First-principles data

InAlN₂ (space group P3m1), +0.75% [11̄00] uniaxial strain | DFT-PBEsol | cell volume per atom: 12.9 Å3/atom
CuBiSCl2 (space group Cmcm) | DFT (LDA) | cell volume per atom: 20.4 Å3/atom; vs measured: volume = 21.81 Å³/atom (diffraction)
HgCdSeTe (space group Pmm2), ε_biax = -1.5% in the (010) plane | DFT-PBEsol | cell volume per atom: 31.0 Å3/atom
ZrTiO₄ (space group Pmmn) | DFT-r2SCAN | cell volume per atom: 10.6 Å3/atom
Ga₅AlP₆ (space group Pm) | PET-OMat-S (machine-learned potential) | cell volume per atom: 20.9 Å3/atom
gallite (CuGaS₂) | AM05 | cell volume per atom: 18.4 Å3/atom; vs measured: volume = 18.75 Å³/atom (diffraction)
WSe₃ (space group P6/mmm) | DFT-r2SCAN | cell volume per atom: 32.2 Å3/atom
AgCu₂AuSn₂ (space group I4mm), at 4.5 GPa | PET-OMat-S (machine-learned potential) | cell volume per atom: 17.8 Å3/atom
Co₂ZrSnH₆ (space group Amm2), antiferromagnetic order between adjacent (100) planes | DFT-PBE | cell volume per atom: 8.8 Å3/atom
Ag3CdNiSe4 (space group P-43m), spins ferromagnetic | DFT-PBE | cell volume per atom: 25.3 Å3/atom
Pt2Mo-type VNi₂, ε_biax = -0.5% in the (100) plane | DFT (LDA) | cell volume per atom: 10.6 Å3/atom; vs measured: unstrained VNi2 (Immm): volume = 11.57 Å³/atom (diffraction)
GaAlP₂ (space group Pm), Pm chemical order, 44% hetero-pairs | DFT-PBEsol | cell volume per atom: 20.3 Å3/atom
Sr₂RuSnO₆ (space group I4/m), at 2.5 GPa | PET-OMat-S (machine-learned potential) | cell volume per atom: 12.9 Å3/atom
CdMg₃STe₃ (space group Pmm2) | DFT-PBE | cell volume per atom: 31.6 Å3/atom
Cs2HgS2 (space group Pbam) | MACE-MPA-0 (machine-learned potential) | cell volume per atom: 39.0 Å3/atom
Cs₄GaNbBr₁₂ (space group R3̄m), +0.5% [11̄00] uniaxial strain | PET-OMAD-S (machine-learned potential) | cell volume per atom: 34.0 Å3/atom
PtSn4 (space group Ccce) | DFT-r2SCAN | cell volume per atom: 23.8 Å3/atom; vs measured: volume = 23.39 Å³/atom (diffraction)
InTe (space group I4/mcm) | DFT-r2SCAN | cell volume per atom: 33.3 Å3/atom; vs measured: InTe (Fm-3m): volume = 29.22 Å³/atom (diffraction)
VO₂ (space group I4₁/amd) | DFT-PBEsol (remark: doubtful) | cell volume per atom: 10.7 Å3/atom; vs measured: VO2 (P21/c): volume = 9.79 Å³/atom (diffraction)
Ag3CuIn8 (space group C222) | MACE-MPA-0 (machine-learned potential) | cell volume per atom: 22.5 Å3/atom
FeNiB₂ (space group Pmn2₁), -0.75% [100] uniaxial strain | CHGNet 0.3.0 (machine-learned potential) | cell volume per atom: 8.0 Å3/atom
AuBNBr (space group P3m1) | rev-vdW-DF2 | cell volume per atom: 16.3 Å3/atom
HfNb₂CN₂ (space group P3m1), ε_biax = +1.5% in the (0001) plane | DFT (LDA) | cell volume per atom: 11.0 Å3/atom
MnZn4 (space group Im-3m) | DFT-PBEsol (remark: not the ground state) | cell volume per atom: 18.0 Å3/atom
antifluorite Li₂Te (space group Fm3̄m), +0.75% [001] uniaxial strain | PET-MAD-S 1.6 (machine-learned potential) | cell volume per atom: 22.9 Å3/atom; vs measured: unstrained Li2Te (Fm-3m): volume = 22.93 Å³/atom (diffraction)
CdGeP2 (space group R3m), -3% biaxial strain in the (0001) plane | PET-OMat-S (machine-learned potential) | cell volume per atom: 22.9 Å3/atom; vs measured: unstrained CdGeP2 (I-42d): volume = 22.15 Å³/atom (diffraction)
dyscrasite (Ag₃Sb) (space group Pmm2) | DFT-PBE | cell volume per atom: 20.1 Å3/atom; vs measured: volume = 18.93 Å³/atom (diffraction)
TiO₂ (space group P3₁21) | rigid-ion Morse (force field) | cell volume per atom: 19.2 Å3/atom; vs measured: TiO2 (P42/mnm): volume = 10.39 Å³/atom (300 K, diffraction)
AlSb (space group R3̄m) | SCAN | cell volume per atom: 22.2 Å3/atom; vs measured: AlSb (F-43m): volume = 28.86 Å³/atom (diffraction)
BaSrZr2O6 (space group Pmm2), +1.5% biaxial strain in the (001) plane | DFT-r2SCAN | cell volume per atom: 14.9 Å3/atom
MgZn₂O₃ (space group P3̄m1) | MACE-MPA-0 (machine-learned potential) | cell volume per atom: 10.0 Å3/atom
MgC₂ (space group I4/mmm) | rSCAN | cell volume per atom: 12.2 Å3/atom